Calculated properties

| compound | space group | case | theory | remark | result | observed |
|---|---|---|---|---|---|---|
| TiNbRu2 | P4/mmm | - | r2SCAN+SOC | - | theoretical band gap 0.00 eV | - |
| GaSbSe2Te | - | sheet, +3% biaxial strain in its plane | DFT (LDA) | without LO-TO splitting | highest zone-center phonon frequency 207 cm-1 | - |
| FeB-type YCu | Pnma | - | MACE-MPA-0 (machine-learned potential) | - | volume 21.9 Å³/atom | - |
| orthorhombic NbTaO₄ | Cmmm, no. 65 | at 2 GPa | MS2 | - | density of states within about 0.2 eV of the Fermi level 0.472 states/eV per atom | - |
| monoclinic PbGe₅ | C2/m, no. 12 | uniaxial ε_[100] = +3%, ε⊥ = 0 | DFT-PBE | doubtful | energy relative to the unstrained cell 6.545 meV/atom | - |
| GeBr4 | P-43m | - | rev-vdW-DF2 | - | volume 35.6 Å³/atom | GeBr4 (P21/c): volume 34.68 Å³/atom (93 K, diffraction) |
| orthorhombic Ba₁₀InAl₁₀Pb | Pmm2, no. 25 | - | DFT-PBE | - | density of states within about 0.4 eV of the Fermi level 0.573 states/eV per atom | - |
| indium(III) antimonide-I | - | - | DFT-PBE | - | volume 36.2 Å³/atom | volume 33.85 Å³/atom (diffraction) |
| trigonal Hg₂Mg₂S₃Se | P3m1, no. 156 | - | AM05 | - | formation energy -0.69 eV/atom | - |
| orthorhombic Sc₃BN₄ | Cmc2₁, no. 36 | - | DFT-r2SCAN | - | hole mass (harmonic mean over directions) 1.110 m_e | - |
| trigonal InGaN₂ | P3m1, no. 156 | +3% isotropic strain within the (112̄0) plane | PET-OMAD-S (machine-learned potential) | - | energy relative to the unstrained cell 20.77 meV/atom; mean in-plane stress, positive in tension 8.160 GPa | - |
| InBPAs | Pmm2 | - | DFT-r2SCAN | doubtful | density of states within about 0.2 eV of the Fermi level 0.020 states/eV per atom | - |
| monoclinic Al₂TaBiO₈ | P2, no. 3 | - | PET-OMAD-S (machine-learned potential) | without LO-TO splitting | highest zone-center phonon frequency 791 cm-1 | - |
| TaNbN2 | P3m1 | +1% uniaxial strain along [11-20] | PET-MAD-S 1.6 (machine-learned potential) | - | energy relative to the unstrained cell 1.397 meV/atom; uniaxial stress, positive in tension 4.127 GPa | - |
| monoclinic GaAl₂N₃ | Cm, no. 8 | Cm configuration, 50% heteroatomic pairs | MACE-MPA-0 (machine-learned potential) | - | energy relative to the Cm order with 44% unlike pairs -3.489 meV/atom | - |
| trigonal praseodymium sesquioxide | P3̄m1, no. 164 | uniaxial strain ∥ [11̄00]: +1.5% | DFT-PBEsol | - | lattice constant a 3.816 Å; lattice constant c 5.836 Å; density 7.527 g/cm³; mean distance to the nearest neighbour 2.342 Å; shortest distance from Pr to its first shell of neighbours 2.282 Å; longest distance from Pr to its first shell of neighbours 2.660 Å | unstrained Pr2O3 (D5_2 type, P-3m1): a = 3.86, c = 6.01 Å; unstrained Pr2O3 (hexagonal, P-3m1): density 7.07 g/cm³ |